Calculated properties

| compound | symmetry | system | method | remark | result | measured |
|---|---|---|---|---|---|---|
| TiZrNTe2 | R3m | - | PBE+D3(BJ) | - | E_f -1.10 eV atom⁻¹ | - |
| cubic AlAs | - | (110) slab, 6.1 Å film | HSEsol | - | calculated smallest valence-to-conduction band gap at the same k-point 1.183 eV | bulk AlAs (cubic, F-43m): smallest direct gap = 2.95 eV |
| zinc blende AlP | - | (110) slab, 11.6 Å film | HSE06 | - | calculated electronic band gap 1.93 eV | bulk AlP (F-43m): band gap = 2.45 eV (300 K, indirect absorption edge) |
| GaN (gallium nitride) | P63mc | neutral N self-interstitial, under +3.6% of biaxial strain in the (0001) plane, 36-atom cell | PBE | - | maximum displacement of a host atom from its unrelaxed position 0.580 Å | - |
| Ge2SiC | P3m1 | Ga substituting for Ge (next to 1 C), 1 in 18 | PBE | - | lattice parameter along the a axis 3.575 Å; c-axis lattice parameter 6.123 Å; average distance from the dopant site to its nearest neighbor 2.031 Å; relative change in volume per atom -0.570 % | - |
| HfZrO4 | - | sheet | HSE06 | - | electron affinity χ 2.74 eV | - |
| Cs9K3In2As6 (cesium potassium indium arsenide) | Pm | - | r²SCAN+D3(BJ)-ATM | doubtful: it includes the strain energy of another functional's geometry | Cs6InAs3–K6InAs3 mixing energy (P21/m endmembers as reference) 15.98 meV per atom | - |
| Zn4SSeTe2 | Amm2 | neutral Se vacancy, 32-atom cell, from the pure elements | LDA | doubtful: it includes the strain energy of another functional's geometry | formation energy 3.69 eV | - |
| Mn3Ir intermetallic | P63/mmc | - | PBEsol | - | mean atomic volume 11.3 Å³ per atom | - |
| Co3NiSi8 (cobalt nickel silicide) | Cmmm | Ru replacing Co (site 2 of 2), 1 in 6 | r2SCAN | - | DOS within ~0.4 eV of E_F 0.265 states/eV per atom | - |
| BaSrZrTiO6 | Pmmm | - | SevenNet-0 (machine-learned potential) | - | E_f -3.19 eV atom⁻¹ | - |
| Be2Zn4S3Se3 | P1 | - | PBEsol | - | lattice parameter along the a axis 3.765 Å; lattice parameter b 7.541 Å; c-axis lattice parameter 8.429 Å | - |
| In4P2AsSb | R3m | neutral P monovacancy (site 1 of 2), 32-atom cell | PBE | - | mean radial displacement of the defect's first coordination shell (positive outward) -0.303 Å; maximum displacement of a host atom from its unrelaxed position 1.250 Å | - |
| calcite-type AlBO3 | - | - | HSE06@PBE | - | calculated largest energy gap near the Fermi level 8.014 eV; calculated ε(lowest unoccupied) − ε(highest occupied) 8.014 eV | - |
| Pb3S2Se | P-3m1 | (10-10) slab, 14.6 Å film | TPSS | - | electron affinity χ 3.90 eV | - |
| Ga2AlAs3 (gallium aluminum arsenide) | Imm2 | Sn replacing As (next to 1 Al and 3 Ga), under +0.75% of biaxial strain in the (001) plane, 1 in 15 | PBEsol | - | lattice parameter along the a axis 4.044 Å; lattice parameter b 12.12 Å; average distance from the dopant site to its 4 nearest neighbors 2.585 Å; relative change in volume per atom 1.295 % | - |